First-principles data

As measured, Hf2SSe3 (alloy, P-3m1) has a band gap of 1.35 eV (300 K, optical absorption edge). Within HSE06@PBE, Hf2SSe3 (P-3m1) (P-3m1 order with 25% unlike pairs) is found to have a calculated smallest valence-to-conduction band gap at the same k-point of 2.129 eV.